{"compound": "CoFe5O8", "space_group": "C2/m, monoclinic", "method": "DFT-HSE06", "largest atom-resolved magnetic moment [Bohr magnetons]": 3.99, "μ0M [T]": 0.55, "energy by which FM order is favored over the best competing order [meV per magnetic atom]": -191}
{"compound": "cubic perovskite RbMnCl3", "method": "DFT-HSE06", "largest atom-resolved magnetic moment [Bohr magnetons]": 4.48, "μ0M [T]": 0.00, "energy by which FM order is favored over the best competing order [meV per magnetic atom]": -42, "lab value": "RbMnCl3 (phase not stated): ordered moment 4.2 μB (for Mn, 4.2 K, from (102) magnetic line, neutron diffraction)"}
{"compound": "Sr2Co2O5", "space_group": "Cc, monoclinic", "method": "DFT-r2SCAN", "largest atom-resolved magnetic moment [Bohr magnetons]": 2.69, "μ0M [T]": 0.00, "lab value": "SrCoO2.5 (Ima2): ordered moment 3.12 μB (for Co, give or take 0.13, the larger of two, on the octahedral site, at 10 K, by neutron diffraction, on a powder)"}
{"compound": "Cd2Mn3S5", "space_group": "R3m, rhombohedral", "method": "r²SCAN+rVV10", "largest atom-resolved magnetic moment [Bohr magnetons]": 4.16, "μ0M [T]": 0.00, "energy by which FM order is favored over the best competing order [meV per magnetic atom]": -145.3}